Simulation summary

At the HSE06 level, BaSc2Si3O10 (space group P21/m) shows a calculated energy band gap of 6.84 eV.

At the r²SCAN+U level, rhombohedral LaCrF6 (space group #148) (remark: the magnetic order is undecided) shows a magnetic moment per atom of 0.38 μB/atom.

According to r²SCAN, trigonal SrAg3Bi2 (space group #164) has a ρ_calc of 8.74 g/cm³, an energy above the convex hull of competing phases of 107 meV per atom, a cohesive energy of 2.75 eV atom⁻¹ and a DOS at the Fermi level of 0.51 per eV per atom.

According to r²SCAN+rVV10, K3BN2 (space group Pnnm) has a ΔE_f of -0.58 eV atom⁻¹.

According to HSE06, orthorhombic CsNbW2O9 (space group #35) has an average volume per atom of 14.5 A^3/atom.

According to r²SCAN, cubic YMgPdSn (space group #216) has a ρ_calc of 6.84 g/cm³, an energy above the convex hull of competing phases of 260 meV per atom, a cohesive energy of 3.84 eV atom⁻¹ and a DOS at the Fermi level of 0.38 per eV per atom.

Experimentally, LaVO4 (P21/c) has a volume of 13.90 Å³/atom (293 K, diffraction). At the r²SCAN level, tetragonal lanthanum vanadate shows an average volume per atom of 15.2 A^3/atom.

According to r²SCAN+rVV10, triclinic Tl2Mo2O7 (space group #2) has a ΔE_f of -1.85 eV atom⁻¹.